- SnSi2O6 [C2], -2% uniaxial deformation along [001]: HSE06@PBE calculated band gap 5.2 eV
- WMoN2 [Imm2], -2% uniaxial deformation along [100]: DFT (r2SCAN) calculated band gap 0.0 eV
- SrAu2O4 [I41/a]: HSE06@PBE calculated band gap 3.2 eV
- SnSiO4 [Cmmm]: HSE06@PBE calculated band gap 3.7 eV
- fluorite-type CoSi2, (001)-plane biaxial strain: +0.75%: DFT (PBEsol) calculated band gap 0.0 eV
- BaSr2P2O8 [R-3m], (0001) plane strained biaxially by +4.5%, remaining dimensions unchanged: HSE06@PBE calculated band gap 6.4 eV
- WMoO6 [Pmm2], +2.4% biaxial strain in the (001) plane: AM05 calculated band gap 0.0 eV
- GaAlN2 [R3m], under 0.5 GPa pressure: SCAN calculated band gap 2.9 eV
- SnGeO4 [F-43m]: HSE06@PBE calculated band gap 3.7 eV
- Ge3Bi2Te6 [R3m]: MS2 calculated band gap 0.0 eV; vs experimental value: Ge3Bi2Te6 (R-3m): band gap 0.24 eV (0 K)
- AlB4N4P [Cm], under 5 GPa pressure: HSE06@PBE calculated band gap 1.1 eV
- cubic K2SnCl6: HSE06@PBE calculated band gap 3.7 eV
- LiVF3 [R-3], -1% biaxial strain in the (0001) plane: WC calculated band gap 2.1 eV
- B2S2Te [I41md], -1.2% uniaxial deformation along [110]: hybrid DFT (HSE06) calculated band gap 2.6 eV
- YScAl2N4 [P2/m], (001)-plane biaxial strain: -1.5%: DFT (PBEsol) calculated band gap 0.4 eV
- ZrTiO4 [Pmn21], +2.25% shear strain between [100] and [010]: HSE06+D3(BJ) calculated band gap 5.0 eV; vs experimental value: unstrained ZrTiO4 (alloy, Pbcn): band gap 3.65 eV (diffuse reflectance at room temperature)
- Ag2CuAl9 [P4/mmm], (001)-plane biaxial strain: +2.4%: WC calculated band gap 0.0 eV
- WTi2VO8 [C222], uniaxial ε_[010] = +3.6%, ε⊥ = 0: DFT (PBEsol) calculated band gap 0.0 eV
- rhombohedral BaTiO3: GW (G0W0@PBE) calculated band gap 4.3 eV; vs experimental value: BaTiO3 (phase not stated): band gap 3.41 eV (polycrystal, thermal gap extrapolated to 0 K from high-temperature redox enthalpies, high-temperature equilibrium conductivity)
- TaV2CN2 [Amm2]: DFT (PBEsol) calculated band gap 0.0 eV
- LiSc2Ga2 [P4/mbm]: r²SCAN+rVV10 calculated band gap 0.0 eV
- Hf3ZrO8 [I-42m], on the lattice of Hf3TiO8: DFT (PBE) calculated band gap 4.5 eV
- Sc5AlN6 [C2/m], (001)-plane biaxial strain: -0.8%: DFT (LDA) (remark: doubtful: the gap is so narrow that the bands may be crossed or inverted) calculated band gap 0.1 eV
- Sn2Ge2Se5S3, atomically thin sheet: HSE06@PBE calculated band gap 1.0 eV
- Ga2Sb3N4As [Imm2], on the lattice of Ga2Al3N4As: HSE03 calculated band gap 0.0 eV
- TiHfSi2 [Pmm2], in the unit cell of TiTaSi2: DFT (PBEsol) calculated band gap 0.0 eV
- monoclinic Li2ZrO3 [C2/c], (001)-plane biaxial strain: -3%: DFT (PBE) calculated band gap 3.9 eV; vs experimental value: unstrained Li2ZrO3 (C2/c): smallest direct gap 5.5 eV (powder, UV-vis diffuse reflectance)
- CuIr [P-3m1]: DFT (PBEsol) calculated band gap 0.0 eV
- α-CsSnI3 [Pm-3m], +2% uniaxial strain along [001], other dimensions held: hybrid DFT (HSE06) calculated band gap 0.8 eV
- WS2 [P63/mmc], +1.5% biaxial strain in the (0001) plane: GW (G0W0@PBE) (remark: doubtful: the step to a band edge, which was taken from another method's bands, may not hold here) calculated band gap 1.3 eV; vs experimental value: unstrained WS2 (2H, P63/mmc): band gap 1.35 eV (bulk)
- AgAu2N [P4/mmm]: PBE+D3(BJ) calculated band gap 0.0 eV
- CdTiO3 [R3c], in the unit cell of CdZrO3: DFT (PBEsol) calculated band gap 2.4 eV; vs experimental value: unstrained CdTiO3 (Pnma): band gap 2.8 eV (powder, diffuse reflectance)